First-principles data

At the HISS level, NiRu$_{4}$Y$_{5}$(110) [P4/mmm, tetragonal] (film 9.5 angstroms in thickness) (remark: doubtful) shows a density of states N(E) averaged over approximately E$_{F}$ ± 0.2 eV of 0.590 states/eV per atom.
At the N12-SX level, RbAuCl$_{4}$ (rubidium tetrachloroaurate) [C2/c, monoclinic] shows a calculated largest eigenvalue gap in the neighborhood of the Fermi level of 3.507 eV and a calculated energy gap between occupied and unoccupied states of 3.507 eV. In experiments on it, the optical gap is 2.37 eV (layered ABX4 type, monoclinic, powder absorption spectroscopy).
According to DFT-PBEsol, InMgRhZr [F$\bar{4}$3m, cubic] (remark: doubtful) has a static dielectric constant ε$_{0}$ of 40.2.
At the DFT-HSE06 level, substitutional aluminum on the boron site (AlB) in tetragonal Sc$_2$Rh$_4$Cu$_2$B [I4/mmm, no. 139] (1/4 substitution) shows a ΔE$_{sub}$ of 1.46 eV.
At the PBEsol+SOC level, a 2D slab of F$_{6}$NiSn$_{2}$ [P$\bar{3}$, trigonal] (1L) shows a calculated band gap of 1.42 eV.
According to r²SCAN+D4, BiLuO$_{3}$(11$\bar{2}$0) [R3c, rhombohedral] (film 8.8 angstroms in thickness) has an IP of 5.85 eV.
At the DFT-PBEsol level, Fe incorporated on the Sc sublattice (Fe$_{\mathrm{Sc}}$) in C$_{3}$Sc$_{4}$ [I$\bar{4}$3d, cubic] (1 out of 16) shows a M$_{tot}$ per cell of 0.926 Bohr magnetons and a largest on-site spin moment of 0.798 Bohr magnetons.
According to DFT-HSE06, MoCo3Al2 [P4/mmm] has a density of states N(E) averaged over approximately E$_{F}$ ± 0.2 eV of 0.180 states/eV per atom.
At the DFT-r2SCAN level, Te incorporated on the Sb sublattice (Te$_{\mathrm{Sb}}$) in As$_{5}$Ga$_{6}$Sb [P3m1, trigonal] (1 out of 4) shows a length of lattice vector a of 4.067 Å, a cell length c of 20.05 Å, an average of the 4 shortest interatomic distances from the doping site of 2.697 Å and a relative change in volume per atom of 0.799 %.
At the rVV10 level, CF$_{3}$Sc$_{3}$ [R$\bar{3}$, rhombohedral] shows a calculated band gap of 0.00 eV.
According to DFT-r2SCAN, CsClF6 [R-3] has a ΔE$_{f}$ of -1.29 eV atom⁻¹.
At the PBEsol+D3 level, Ag$_{2}$I$_{6}$Te [P$\bar{3}$1m, trigonal] (remark: doubtful) shows a harmonic mean of the directional hole effective masses of 1.125 m_0.
At the DFT-HSE06 level, Mn incorporated on the Fe sublattice (Mn$_{\mathrm{Fe}}$) in Fe$_{2}$PdPtSi$_{2}$ [P4mm, tetragonal] (1 out of 8) (remark: doubtful: the cell isn't fully relaxed) shows a density of states N(E) averaged over approximately E$_{F}$ ± 0.4 eV of 0.301 states/eV per atom, a near-E$_{F}$ spin polarization of -14.69 %, a M$_{tot}$ per cell of 20.46 Bohr magnetons and a largest on-site spin moment of 3.788 Bohr magnetons.
According to DFT-HSE06, a (101)-oriented slab of Au$_{4}$Fe (~8 Å thick ({551} of the parent cubic lattice), outermost Au replaced by Cu) has a work function of 4.63 eV.
At the AM05 level, a neutral Ni vacancy defect (v$_{\mathrm{Ni}}$) (12-fold site) in Ni$_{2}$Si (dinickel silicide) [Pmmn, orthorhombic] (36-atom host supercell) shows a density of states N(E) averaged over approximately E$_{F}$ ± 0.4 eV of 0.456 states/eV per atom.
At the DFT-r2SCAN level, Al incorporated on the Zn sublattice (Al$_{\mathrm{Zn}}$) in Mo$_{3}$Zn [Pm$\bar{3}$n, cubic] (1 out of 8) shows a length of lattice vector a of 4.932 Å, an average of the 12 shortest interatomic distances from the doping site of 2.759 Å and a relative change in volume per atom of 0.135 %.
At the rev-vdW-DF2 level, hexagonal gallium telluride [P6$_{3}$/mmc, hexagonal] shows a density of states N(E) averaged over approximately E$_{F}$ ± 0.4 eV of 0.032 states/eV per atom.
At the DFT-PBEsol level, a neutral Zr vacancy defect (v$_{\mathrm{Zr}}$) (site 1 of 2) in Mo$_{3}$N$_{6}$TiZr$_{2}$ [P312, trigonal] (36 atoms per supercell, pure elements as reference) shows a formation enthalpy of 3.40 eV.
At the DFT-r2SCAN level, a neutral Rb vacancy defect (v$_{\mathrm{Rb}}$) (site 2 of 2) in O$_{3}$Rb$_{2}$Sn$_{2}$ [R$\bar{3}$m, rhombohedral] (28 atoms per supercell, pure elements as reference) shows a formation enthalpy of 2.93 eV.
According to DFT-r2SCAN, KAu$_2$PSe$_4$ [I222] has a median optical transition energy of 4.910 eV.
According to DFT-r2SCAN, a (101) slab of CuAlSe$_{2}$ (copper aluminum diselenide) [P4$_{2}$/m, tetragonal] (film 8.3 angstroms in thickness) has an IP of 5.89 eV.
According to PET-OMat-S+D3(BJ) (machine-learned potential), P incorporated on the S sublattice (P$_{\mathrm{S}}$) (site 5 of 7) in ordered W$_{0.6}$Mo$_{0.4}$S$_{1.4}$Se$_{0.6}$ [Cm, monoclinic] (1 out of 14) has a ΔE$_{sub}$ of 1.46 eV.
At the DFT-PBEsol level, Br incorporated on the Cl sublattice (Br$_{\mathrm{Cl}}$) in Cl$_{6}$Cs$_{2}$LiRh [P$\bar{3}$m1, trigonal] (1 out of 18) shows a ΔE$_{sub}$ of 0.31 eV.
According to r²SCAN-L, half-Heusler AsIrTi [F$\bar{4}$3m, cubic] has a ΔE$_{f}$ of -0.86 eV atom⁻¹.
According to DFT-r2SCAN, Ir$_{3}$PtRh$_{3}$ [R$\bar{3}$, rhombohedral] has a length of lattice vector a of 7.178 Å, a cell length c of 13.31 Å, a ρ of 18.13 g/cm3, a mean nearest-neighbour distance of 2.691 Å and a closest atom–atom distance of 2.682 Å.
At the DFT-r2SCAN level, HgLaPd$_{2}$Zn [F222, orthorhombic] shows a compression modulus of 91 GPa.
At the DFT-HSE06 level, S$_{3}$SbY(010) [P2$_{1}$/m, monoclinic] (film 12.2 angstroms in thickness) shows a surface energy of 0.43 J/m2.
At the DFT-HSE06 level, NiPd$_{2}$Sb$_{6}$(10$\bar{1}$0) [P$\bar{3}$1m, trigonal] (film 17.2 angstroms in thickness) shows a calculated band gap of 0.00 eV.
At the HISS+SOC level, AlGa$_{4}$InSb$_{6}$(010) [Cm, monoclinic] (film 6.5 angstroms in thickness) shows a calculated band gap of 1.21 eV.
According to MACE-MPA-0 (machine-learned potential), V substituting for Hf in HfTiNi2Ge4 [P4mm] (1 in 4) has a ΔE$_{sub}$ of 1.60 eV.
At the PET-OMat-S (machine-learned potential) level, a neutral native Zr interstitial (Zr$_{\mathrm{i}}$) in LiMn$_{2}$Se$_{6}$Zr [P$\bar{3}$m1, trigonal] (30 atoms per supercell, pure elements as reference) (remark: doubtful: it includes the strain energy of another functional's geometry) shows a formation enthalpy of -2.16 eV.
At the DFT-r2SCAN level, Co$_{4}$Fe$_{3}$NiPt$_{2}$ [P4mm, tetragonal] shows a length of lattice vector a of 2.809 Å and a cell length c of 15.39 Å.